First-principles data

Calculations on orthorhombic germanium(II) sulfide (Pnma) with PBE0@PBE yield a calculated smallest direct gap of 2.484 eV. As measured, it has a smallest direct gap of 1.7 eV (single crystal, 20 K, photoreflectance).